Calculated properties

TiZrN2 in P-6m2
functional: LDA
heat of formation: -2.05 eV atom⁻¹

Cr3GeO8 in Pmmm
functional: LDA
near-Fermi-level density of states (DOS, window half-width ≈ 0.4 eV): 0.357 states/eV per atom
spin polarization P close to the Fermi level: 91.18 %
largest atomic spin magnetic moment: 2.034 μB

L10 MnGa in P4/mmm
functional: r2SCAN+rVV10
net spin moment: 1.43 μ_B/atom

As4Se3S3, two-dimensional structure, uniaxial strain ε_xx = +4%, x ∥ shortest lattice vector
functional: PBE
hole conductivity effective mass (directional harmonic mean): 0.680 m_e

VTiHf2O8 in P2, +1.2% uniaxial strain parallel to [010]
functional: PBEsol
V/N: 12.4 Å3/atom

lanthanum copper oxysulfide (LaCuOS) in P4/nmm, ε_biax = +2% in the (001) plane
functional: PBEsol
perpendicular strain ε_⊥ along the (001) normal: -2.221 %

CsCl-type MgLa, (110)-plane biaxial strain: +1%, cell clamped out of plane
functional: PET-OMAD-S (machine-learned potential)
elastic strain energy: 1.434 meV/atom
direction-averaged in-plane stress σ_ip (positive for tension): 0.764 GPa

ZnBeSTe in Cm, (001)-plane biaxial strain: +1.6%, cell clamped out of plane
functional: r²SCAN
⟨d_NN⟩: 2.292 Å
minimum first-shell coordination distance d_min of S: 2.149 Å
longest S bond length in the first coordination shell: 2.400 Å

SnSe2O6 in P21/c
functional: PBE
calculated density: 3.912 g/cc
⟨d_NN⟩: 1.776 Å
lattice constant a: 5.387 Å
length of lattice vector b: 7.449 Å
lattice parameter c: 9.497 Å
cell angle beta (conventional cell): 123.9 °
observed: density = 4.68 g/cm³ (β, monoclinic, single crystal, calculated from X-ray cell), a = 4.784, b = 8.529, c = 6.943 Å (single crystal, single-crystal X-ray diffraction, on the paper's own axes)

Mg4SnGeSi2O12 in P1, +2% biaxial strain in the (100) plane
functional: PBEsol
elastic strain energy: 3.953 meV/atom
direction-averaged in-plane stress σ_ip (positive for tension): 2.906 GPa

SnTi2Pb3O9 in Pm, ε_biax = +0.75% in the (001) plane
functional: r²SCAN
V/N: 13.2 Å3/atom

ZnSn2MgO4 in P4/nmm, pressurized to 4 GPa
functional: HSEsol
calculated E_g (direct): 1.986 eV

In8As5Sb3 in Pm, ε_biax = +3% in the (100) plane
functional: LDA
calculated band gap E_g: 0.00 eV

lead hafnate (PbHfO3) in I4/m, ε_biax = +2% in the (001) plane
functional: PBEsol
perpendicular strain ε_⊥ along the (001) normal: -0.625 %

silver antimony selenide (AgSbSe2) in R-3m
functional: LDA
V/N: 22.4 Å3/atom

MoW3O12 in P4, -3% uniaxial strain parallel to [001]
functional: PBE
lattice constant a: 5.338 Å
lattice parameter c: 7.808 Å
calculated density: 6.265 g/cc
⟨d_NN⟩: 1.838 Å
minimum first-shell coordination distance d_min of Mo: 1.741 Å
longest Mo bond length in the first coordination shell: 1.908 Å

PdGe2 in I4/mcm
functional: PBE
near-Fermi-level density of states (DOS, window half-width ≈ 0.2 eV): 0.403 states/eV per atom

InCu2ScO4 in P-3m1
functional: WC
calculated E_g (direct): 1.076 eV

hcp silver in P63/mmc
functional: PBEsol
calculated density: 10.71 g/cc
⟨d_NN⟩: 2.867 Å
lattice constant a: 2.867 Å
lattice parameter c: 4.698 Å
Ag-site bond length averaged over the 12 nearest neighbours: 2.870 Å
observed: a = 2.93, c = 4.79 Å (diffraction); Ag (phase not stated): density = 10.5 g/cm³ (293 K, cubic)

iron(II) sulfide (FeS) in P4/nmm
functional: LDA
lowest optical-branch frequency at the BZ center (negative for an imaginary mode): 258.0 cm^-1

Zr2NbO6 in Immm, (001)-plane biaxial strain: -2.4%, cell clamped out of plane
functional: PBE
⟨d_NN⟩: 2.148 Å
minimum first-shell coordination distance d_min of O: 2.132 Å
longest O bond length in the first coordination shell: 2.521 Å

In2SiGeO7 in Cm
functional: r²SCAN
heat of formation: -2.20 eV atom⁻¹

zinc-blende vanadium nitride
functional: PBE
calculated density: 4.879 g/cc
⟨d_NN⟩: 1.929 Å
lattice constant a: 4.455 Å
closest interatomic contact involving vanadium: 1.929 Å
observed: VN (face-centred cubic, Fm-3m): density = 6.13 g/cm³

Al4ZnCdO8 in Cm, [010], [100] shear strain component = +3.38%
functional: PBE+D3(BJ)
calculated E_g (direct): 2.044 eV

Sc2GaN3 in I4/mmm, -3.6% uniaxial strain along [001], other dimensions held
functional: PET-OMat-S (machine-learned potential)
lowest optical-branch frequency at the BZ center (negative for an imaginary mode): -81.08 cm^-1

Al5Ru3Mo3 in Cm, ε_biax = +1.2% in the (001) plane
functional: PBEsol
longest Ru bond length in the first coordination shell: 2.869 Å
perpendicular strain ε_⊥ along the (001) normal: -1.296 %

AlTiBi2O6 in Fm-3m
functional: PBEsol
V/N: 11.3 Å3/atom

CdPdLu4 in F-43m, with the lattice vectors of Lu4NiCd
functional: PBEsol
⟨d_NN⟩: 2.874 Å
Pd-site bond length averaged over the 6 nearest neighbours: 2.744 Å

CuAgCo6Ta4 in Cm
functional: PET-OMat-S (machine-learned potential)
lowest optical-branch frequency at the BZ center (negative for an imaginary mode): -66.86 cm^-1

TaNBr in P-3m1, (0001)-plane biaxial strain: +4.5%, cell clamped out of plane
functional: PBE+D3(BJ)
⟨d_NN⟩: 2.367 Å
minimum first-shell coordination distance d_min of Br: 2.691 Å
longest Br bond length in the first coordination shell: 3.352 Å

CuPt in P-6m2
functional: PBE
near-Fermi-level density of states (DOS, window half-width ≈ 0.2 eV): 0.426 states/eV per atom
mean carrier speed at the Fermi energy: 7.429 10⁵ m/s
Drude plasma energy ħω_p averaged over directions: 6.825 eV
intraband plasma frequency ω_p (E ∥ ab): 7.578 eV
ħω_p,c: 4.989 eV
ρ × λ (directional average): 8.205 10⁻¹⁶ Ω m²

high quartz (silica), ε_biax = +1% in the (11-20) plane
functional: r²SCAN
perpendicular strain ε_⊥ along the (11-20) normal: -1.025 %